Computed values

1. MgPbO2 (No. 129), -1.6% strain applied along the [001] axis: LDA calculated smallest direct gap 1.676 eV
2. Pb3SeTe2 (No. 164): PBEsol calculated smallest direct gap 0.501 eV
3. ordered K1.5Na0.5CrO4 (No. 164), at 6 GPa: PBE calculated smallest direct gap 2.924 eV
4. SnWO5 (No. 6): SCAN calculated smallest direct gap 1.157 eV
5. ordered W0.5Mo0.5SSe (No. 8), ε_biax = +1% in the (100) plane: r²SCAN+rVV10 calculated smallest direct gap 1.050 eV; vs observed: W0.5Mo0.5SSe (alloy, P63/mmc): optical gap = 1.74 eV (nanostructure, UV-Vis absorbance)
6. LaYNb2O8 (P2), +1.5% biaxial strain in the (100) plane, other dimensions held: PBEsol calculated smallest direct gap 3.553 eV
7. ordered In0.5Al0.5P0.5As0.5 (No. 25), ε_biax = -0.75% in the (001) plane: PW91 calculated smallest direct gap 0.911 eV
8. TiPtGe (No. 216), lattice fixed to that of HfPtGe: LDA calculated smallest direct gap 1.610 eV
9. 2H-WSe2 (P63/mmc), -3% biaxial strain in the (0001) plane: PBE+D3(BJ) calculated smallest direct gap 1.595 eV; vs observed: unstrained WSe2 (P63/mmc): smallest direct gap = 1.62 eV (spectroscopic ellipsometry)
10. ordered Mg0.25Cd0.5Zn0.25Se (No. 82): GLLB-SC calculated smallest direct gap 2.280 eV
11. YSc4InN6 (No. 8), -1.5% strain applied along the [010] axis: LDA calculated smallest direct gap 0.428 eV
12. ZrS2 (No. 164): GW (G₀W₀@PBE) calculated smallest direct gap 2.378 eV
13. pyrite-type RuS2 (Pa-3): HSE06 calculated smallest direct gap 1.945 eV; vs observed: smallest direct gap = 1.85 eV
14. Ta2O5 (No. 139): HSE06@PBE calculated smallest direct gap 3.439 eV; vs observed: Ta2O5 (Amm2): band gap = 4.0 eV (powder, diffuse reflectance)
15. Ba3Ti2SnO9 (Cmmm), +1.5% biaxial strain in the (010) plane, other dimensions held: PBEsol calculated smallest direct gap 2.305 eV
16. cubic double perovskite MgSr2TeO6: r2SCAN calculated smallest direct gap 3.437 eV